First-principles data

DFT (r2SCAN) run on Pd2Ni [I4/mmm], +2% uniaxial strain along [001] finished: volume per atom = 13.7 A^3/atom
DFT (PBEsol) run on AgGaMg₂Te₄ [I-42m, #121] finished: volume per atom = 31.6 A^3/atom
vdW-DF-cx run on Ba₂CuFO₂ [R-3m, #166], (0001) biaxial strain, ε = +2% finished: volume per atom = 21.5 A^3/atom
DFT (LDA) run on γ-BrH₄N, +1.5% uniaxial deformation along [100] finished: volume per atom = 10.1 A^3/atom [experiment: unstrained BrH4N (P4/nmm): volume = 11.70 Å³/atom (diffraction)]
DFT (LDA) run on SSe₂Zn₃ [I-4m2, #119] finished: volume per atom = 20.7 A^3/atom
DFT (r2SCAN) run on PtCu2Al3 [Cmmm] finished: volume per atom = 13.5 A^3/atom
optB86b-vdW run on CaO₄Ra₃ [Cmmm, #65] finished: volume per atom = 20.8 A^3/atom
DFT (PBEsol) run on AsLa₃P [C2/m, #12] finished: volume per atom = 31.6 A^3/atom
PET-MAD-S 1.6 (machine-learned potential) run on HfIr3 [Pm-3m] finished: volume per atom = 15.4 A^3/atom [experiment: volume = 15.13 Å³/atom (diffraction)]
HISS run on HfZrZnGa [F222] finished: volume per atom = 18.3 A^3/atom
BEEF-vdW run on LaO₂ [C2/m, #12] finished: volume per atom = 15.9 A^3/atom
MS-B86bl run on CaCdBi2S4Br2 [C2/m] finished: volume per atom = 27.7 A^3/atom